First-principles data

- ordered Cd0.5Hg0.25Mg0.25S (R3m): HSE06 (remark: doubtful: it includes the strain energy of another functional's geometry) ΔE_f -0.84 eV/atom
- ilmenite-type magnesium metagermanate, uniaxially strained by +0.5% along [0001]: r2SCAN atomic volume 9.7 Å^3/atom; vs experiment: unstrained MgGeO3 (R-3): volume = 9.67 Å³/atom (diffraction)
- ordered LiTa1.5Nb1.5O8 (C2): rev-vdW-DF2 computed bandgap 3.10 eV
- ordered Cs0.25K0.75H (I4/mmm), (001)-plane biaxial strain: +2.4%: WC computed bandgap 2.51 eV